First-principles data

scheelite-type SrWO4, at the r²SCAN equilibrium geometry by G0W0 from r²SCAN -> calculated band gap 7.16 eV
Ba5Nb4O15 in P-3m1, on the r2SCAN structure by GLLB-SC -> calculated band gap 4.97 eV; vs expt.: band gap = 3.85 eV (layered perovskite)
alpha-CoI2 in P-3m1 by HSEsol -> calculated band gap 2.54 eV
rhombohedral perovskite PrAlO3 by HSE06 hybrid DFT (remark: 4f levels left out) -> calculated band gap 5.56 eV
monoclinic TlGaSe2 in C2/c by r²SCAN0 -> calculated band gap 2.88 eV; vs expt.: band gap = 1.93 eV
Ba3GeS5 in Pnma, structure from r2SCAN with the rVV10 vdW correction by CAM-B3LYP -> calculated band gap 5.98 eV; vs expt.: band gap = 3.0 eV (orthorhombic, single crystal)
chalcopyrite CuGaSe2 by r²SCANh -> calculated band gap 1.27 eV; vs expt.: band gap = 1.7 eV (chalcopyrite, direct)
SbTeI in C2/m, structure from r2SCAN with the rVV10 vdW correction by LAK -> calculated band gap 1.00 eV; vs expt.: SbTeI (phase not stated): optical gap = 1.25 eV (along c, light polarised E parallel to c)
SbO2 in Pna21 by HSE06 hybrid DFT -> calculated band gap 3.31 eV; vs expt.: band gap = 3.26 eV (powder, UV-vis absorption at room temperature)
Mn2ZnAs2 in P-3m1 by rVV10 -> calculated band gap 0.00 eV
Pr3Ga3Ge2O10S3 in P-62c by r²SCAN0 (remark: 4f levels left out) -> calculated band gap 5.73 eV
NaSb in P21/c by B3LYP -> calculated band gap 1.29 eV; vs expt.: band gap = 0.8 eV (monoclinic, approximate)